Simulation summary

According to SevenNet-l3i5 (machine-learned potential), W2MoGe3Si3 (Cm) (+1.5% biaxial strain in the (001) plane, other dimensions held) has an energy relative to the unstrained cell of 8.795 meV/atom and a mean in-plane stress, positive in tension of 6.153 GPa.
At the PBE level, AuPdLi2 (No. 225) shows a lowest optical phonon at the zone centre (negative if imaginary) of 104.3 cm⁻¹.
According to PBE, ordered CuS0.75Se0.25 (No. 156) has a volume of 18.5 Å³ per atom.
According to r²SCAN, ordered ZnSe0.5Te0.5 (No. 6) (under biaxial strain of -2.25% in the (001) plane) (remark: doubtful) has an energy relative to the unstrained cell of 10.46 meV/atom.
At the r²SCAN level, Sn2ScKO6 (No. 38) shows a longest distance from Sc to its first shell of neighbours of 2.234 Å.
According to PET-MAD-S 1.6+D3(BJ) (machine-learned potential), ordered Zr0.5Ti0.5O2 (No. 51) (under uniaxial strain of -1.5% in the [010] direction) has a volume of 12.7 Å³ per atom.
According to PBE+D3(BJ), ordered Rb0.5K0.5H2N (No. 6) (under uniaxial strain of +1.5% in the [100] direction) (remark: doubtful) has a hole mass (harmonic mean over directions) of 1.566 m_e.
According to r²SCAN, PbCd5S5Se (No. 156) (at 0.5 GPa) has a hole mass (harmonic mean over directions) of 0.453 m_e.
According to r²SCAN+rVV10, PbCdSe2 (P-6m2) has a formation energy of -0.40 eV per atom.
At the PBE+U level, Ni6Fe2GdSi3 (No. 15) shows a formation energy of -0.50 eV per atom.
According to LDA, NaCl-type NaI (under biaxial strain of +0.8% in the (110) plane) has an energy relative to the unstrained cell of 0.477 meV/atom and a mean in-plane stress, positive in tension of 0.299 GPa.
According to PBE+D3(BJ), Mo2WS6 (No. 156) (under uniaxial strain of -2% in the [11-20] direction) has a calculated band gap of 0.81 eV.
At the PBEsol level, ordered Al0.75Ga0.25P (No. 215) shows an electron effective mass of 0.62 electron masses.
At the HSE03 level, a nanosheet of TiS2 (using the TiSe2 cell parameters) shows an ionization energy of 6.40 eV.
According to LDA, Be2CdN2 (No. 164) (using the MgBe2N2 cell parameters) has a mean electronic relative permittivity of 6.126, a long-wavelength refractive index (mean over directions) of 2.475 and a birefringence (extraordinary less ordinary index) of 0.224.
According to rev-vdW-DF2, Sn2OF2 (No. 12) has a lattice constant a of 9.209 Å, a lattice constant b of 7.906 Å, a lattice constant c of 5.180 Å, a density of 5.183 g/cm³, a mean distance to the nearest neighbour of 2.136 Å and a β of the conventional cell of 98.07 °. When it is measured, a = 9.296, b = 8.076, c = 5.074 Å (diffraction structure determination, on the paper's own axes) and the density is 5.11 g/cm³ (single crystal, measured density).
According to GFN1-xTB (tight binding), ordered InP0.75As0.125Sb0.125 (No. 8) (+2.25% shear deformation between [001] and [010]) has an energy relative to the unstrained cell of -1.902 meV/atom and a shear stress of 0.397 GPa.
According to PBE+U, AlNiCuF6 (No. 150) has a calculated gap between filled and empty bands at the mesh's k-points, which can be wider than the band gap (0 if under 0.1 eV) of 0.38 eV.
At the LDA level, CuO (No. 194) (under biaxial strain of +3% in the (0001) plane) (remark: doubtful: it relaxed to a cell whose proportions differ from the given one's by over 8%) shows a calculated band gap of 0.00 eV.
At the HSE06 level, CuLaOSe (No. 129) (using the LaCuOS cell parameters) shows a calculated band gap of 2.62 eV. In the lab, unstrained CuLaOSe (P4/nmm) shows a band gap of 2.8 eV (powder, diffuse reflectance absorption edge).
At the GFN1-xTB (tight binding) level, InGa2As3 (I-4m2) (+0.8% biaxial strain in the (001) plane) shows an energy relative to the unstrained cell of 0.716 meV/atom and a mean in-plane stress, positive in tension of 0.572 GPa.
At the rSCAN level, NaCl-type TlI shows a shear modulus (Hill average) of 6.41 GPa, a Young's modulus (Hill average) of 16.98 GPa, an elastic constant C11 of 40.33 GPa, an elastic constant C12 of 4.03 GPa and an elastic constant C44 of 2.62 GPa.
At the rigid-ion Morse (force field) level, cubic TiBaO3 (No. 221) (under biaxial strain of -3% in the (111) plane) shows an energy relative to the unstrained cell of 29.59 meV/atom and a mean in-plane stress, positive in tension of -13.04 GPa.
According to LDA, a nanosheet of Sb2OS2 (uniaxial ΔL/L0 = +4.8% along the in-plane direction orthogonal to a shortest lattice vector) has an ionization energy of 5.62 eV.